Computed values

PBE predicts that a two-dimensional crystal of Bi₂Se₃ (in-plane ε_xx = ε_yy = +1%) has a strain energy E_s of 1.230 meV atom⁻¹ and an average in-plane stress (tensile positive) of 0.785 N/m.
Experimentally, unstrained YB2 (P6/mmm) has a volume of 12.12 Å³/atom (diffraction). PBE predicts that AlB2-type YB₂ (biaxial ε_∥ = +1.6%, (0001) plane) has an average volume per atom of 12.4 A^3/atom.